First-principles data

PW91 gives the (110) facet of zinc-blende TaC (5.0 Å film) (remark: doubtful: it includes the strain energy of another functional's geometry) a specific surface energy of 2.21 J m⁻². In experiments on TaC (phase not stated), the mean surface energy is 1.29 J/m² (1373 K).

GGA-PBEsol gives a neutral Ga vacancy defect in scandium yttrium gallium nitride (Sc2YGaN4) in Pmmm, #47 (32-atom cell) (remark: doubtful: the moment doesn't fit the electron count, so bands are partly filled on this k-mesh) a total spin magnetic moment of the cell of 1.888 μ_B and a maximum atom-resolved spin moment of 0.174 μ_B.

SevenNet-0 (machine-learned potential) predicts that a neutral Ga vacancy defect in gallium aluminum arsenide (GaAlAs2) in P2/m, #10 (32-atom cell, from the pure elements) has a ΔEf of 1.29 eV.

GGA-PBE gives Mo substituting for Ta in K2TaNbO6 in Fm-3m (1 in 4) (remark: doubtful) a total spin magnetic moment of the cell of 0.327 μ_B and a maximum atom-resolved spin moment of 0.173 μ_B.

DFT-LDA gives the (010) facet of NbW intermetallic in Cmmm, #65 (11.2 Å film) an average DOS within approximately ±0.2 eV of the Fermi level of 0.808 states/eV per atom.

PET-MAD-S 1.6 (machine-learned potential) predicts that the (100) facet of tungsten molybdenum silicide (WMoSi4) in C2/m, #12 (3.9 Å film) has a specific surface energy of 2.09 J m⁻².

HSE06@PBE predicts that aluminum indium gallium oxide (AlIn2GaO6) in P-6m2, #187 has a calculated largest gap near EF of 3.193 eV and a calculated energy of the lowest unoccupied state relative to the highest occupied state of 3.193 eV.

r2SCANh gives Te at the Se position in 2H-WSe2 in P63/mmc, #194 (1 in 16) a calculated largest gap near EF of 1.444 eV and a calculated energy of the lowest unoccupied state relative to the highest occupied state of 1.444 eV. In the lab, undoped WSe2 (P63/mmc) shows a band gap of 1.2 eV (indirect).

GGA-PBEsol predicts that the (100) facet of titanium ruthenium oxide (TiRuO4) in Cmmm, #65 (6.5 Å film) has a mean nearest-neighbour distance of 1.870 Å, a z_max − z_min of the slab's atomic positions of 5.940 Å and a minimum interatomic distance of 1.818 Å.

DFT-LDA predicts that C14 Laves phase Mg2Ba has an average DOS within approximately ±0.4 eV of the Fermi level of 0.835 states/eV per atom.

revPBE+D3 predicts that the (010) facet of strontium germanide (Sr2Ge) in Pnma, #62 (5.1 Å film) (remark: doubtful: it includes the strain energy of another functional's geometry) has a specific surface energy of 0.74 J m⁻².

PBE+D3 gives Cd5ZnP2Bi2 in Cmmm, #65 an average DOS within approximately ±0.4 eV of the Fermi level of 0.169 states/eV per atom.

GGA-PBEsol gives neutral In on the Ga site (site 2 of 2) in indium aluminum gallium oxide (InAlGa2O6) in P1, #1 (30-atom cell, from the pure elements) (remark: doubtful: it relaxed to a cell whose proportions differ from the given one's by over 8%) a ΔEf of 0.86 eV.

PBE+D3(BJ) predicts that P at the S position (site 1 of 3) in Mo2S3Se in P3m1, #156 (16.7% P) (remark: doubtful) has a total spin magnetic moment of the cell of 0.160 μ_B and a maximum atom-resolved spin moment of 0.101 μ_B.

PBE+D3(BJ) predicts that BiSbTe3 in C2/m, #12 has a volume per atom of 32.5 Å³ per atom.

SevenNet-0 (machine-learned potential) gives a neutral Ir vacancy in fcc Ir in Fm-3m (27-atom cell, from the pure elements) a ΔEf of 1.41 eV. As measured, Ir (Fm-3m) has a vacancy formation energy of 1.97 eV.

PBE+D3(BJ) predicts that a neutral H vacancy (site 2 of 2) in H4NF in P63mc (36-atom cell) has a total spin magnetic moment of the cell of 1 μ_B and a maximum atom-resolved spin moment of 0.985 μ_B.

r²SCAN predicts that sodium yttrium sulfide (NaYS2) in R-3m, #166 has a volume per atom of 22.6 Å³ per atom. As measured, it has a volume of 22.49 Å³/atom (302 K, diffraction).

PBE+D3(BJ) gives an atomically thin sheet of MoWS3Se in Cm, #8 (1 layer) a harmonic mean of the directional hole effective masses of 0.524 m₀.

GGA-PBE gives an atomically thin sheet of Hf2Se3S a valence band maximum below the vacuum level of 5.69 eV.

GGA-PBEsol predicts that In2AlB3N6 in P31m, #157 (remark: doubtful: the cell and its end members may not have kept one structure) has an AlBN2–InBN2 mixing energy (P3m1 endmembers as reference) of 13.95 meV atom⁻¹.

BLYP predicts that a neutral Sn vacancy defect in cadmium tin oxide (CdSnO3) in R32, #155 (30-atom cell) has a total spin magnetic moment of the cell of 3.999 μ_B and a maximum atom-resolved spin moment of 0.447 μ_B.

AM05 gives Bi at the Te position (next to 1 Cd and 3 Zn) in Zn5CdS3Te3 in P3m1, #156 (1 in 9) (remark: doubtful: it includes the strain energy of another functional's geometry) a substitutional energy of 1.73 eV.

GGA-PBEsol gives the (001) facet of hafnium zirconium nitride (HfZrN2) in I41/amd, #141 (6.8 Å film) a specific surface energy of 1.65 J m⁻².